First-principles data

| compound | functional | intrinsic (phonon-limited) resistivity along the easy transport direction at room temperature [μΩ·cm] | electrical resistivity anisotropy ratio (max/min) | phonon contribution to the electrical resistivity at 77 K (Ziman formula) [μΩ·cm] | phonon-limited TCR at room temperature [% per K] | Drude relaxation time at room temperature [fs] | Drude plasma frequency ωp from PBEsol [eV] | expt. |
|---|---|---|---|---|---|---|---|---|
| δ-HfN | PBEsol | 11.00 | 1.00 | 1.39 | 0.42 | 5.1 | 9.32 | HfN (Fm-3m): plasma energy = 7.3 eV (film, 295 K, Drude-Lorentz fit to published optical spectra) |
| AlB2-type ZrB2 | PBEsol | 4.50 | 1.26 | 0.22 | 0.52 | 51.3 | 4.44 | - |